Calculated properties

crystal	symmetry	system	experiment	method	atomic volume [Å^3/atom]
Cs16Hg7SnI8Br24	Cm	-	-	HSE06	47.0
Sc3Mg2Tc	Cmmm	-	-	r²SCAN+rVV10	21.0
Y2ZrO5	P21/c	-	-	r2SCAN	13.4
La4S2Br3	P-3m1	-	-	r²SCAN+rVV10	28.8
BaSrO2	R-3m	-	-	r²SCAN+rVV10	18.9
Hf15TaC8N8	P1	-	-	LDA	11.5
TlBi3O4Cl2	P4/mmm	-	-	r²SCAN+rVV10	19.3
KBi5Nb4O18	Cm	-	-	HSE06	14.1
Cs2GeSe3	C2/m	-	-	r²SCAN+rVV10	37.0
Ca2LuNbO6	P21/c	-	-	r2SCAN	12.8
Cu8SiS6	Pmn21	-	-	HSE06	15.8
BaOs4Sb12	Im-3	ISPIN = 1	-	r2SCAN	24.4
La3SbO	Pm-3m	-	-	r²SCAN+rVV10	25.2
Ag2Ga2TeS3	C2	-	-	r2SCAN	23.6
CaIn2P2	P63/mmc	-	volume 24.39 Å³/atom (90 K, diffraction)	r2SCAN	24.8
Sr4CaO5	R-3m	-	-	r2SCAN	16.5